Calculations on Li5Ag5Cu2Se6 in #5 with r2SCAN yield a volume per atom of 19 A^3/atom.
Calculations on sodium alanate in #63 with r2SCAN yield a volume per atom of 10 A^3/atom. In experiments on NaAlH4 (I41/a), the volume is 11.92 Å³/atom (diffraction).
With r2SCAN+U, we obtain for CdVF4 in P2/c a volume per atom of 14 A^3/atom.
With r2SCAN, we obtain for RbU2Se6 in #71 a volume per atom of 29 A^3/atom.
Calculations on TlMg2Br6 in #2 with r2SCAN+rVV10 yield a volume per atom of 29 A^3/atom.
With r2SCAN+rVV10, we obtain for Ca3Mn3SnGe2 in Cmme a volume per atom of 22 A^3/atom.
Calculations on Sr2ZnS3 in #62 with r2SCAN yield a volume per atom of 24 A^3/atom.
With r2SCAN+U, we obtain for K3W2Cl9 in R3 a volume per atom of 28 A^3/atom. As measured, K3W2Cl9 (P63/m) has a volume of 25.86 Å³/atom (diffraction).
With r2SCAN, we obtain for TlRaLaCuO5 in #4 a volume per atom of 16 A^3/atom.
With r2SCAN, we obtain for Fe3Sb in #194 a volume per atom of 14 A^3/atom.
With r2SCAN, we obtain for BaPt4Au in #65 a volume per atom of 20 A^3/atom.
Calculations on LuThPt2 in #12 with r2SCAN yield a volume per atom of 23 A^3/atom.
Calculations on ordered Mg0.2Hg0.8Te in #119 with HSE06 yield a volume per atom of 35 A^3/atom.
Calculations on K3Sc2GaO6 in C2/m with r2SCAN yield a volume per atom of 13 A^3/atom.
With r2SCAN, we obtain for Ba2Cu(PO4)2 in #12 a volume per atom of 16 A^3/atom.
Calculations on AsN in Pca21 with r2SCAN+rVV10 yield a volume per atom of 16 A^3/atom.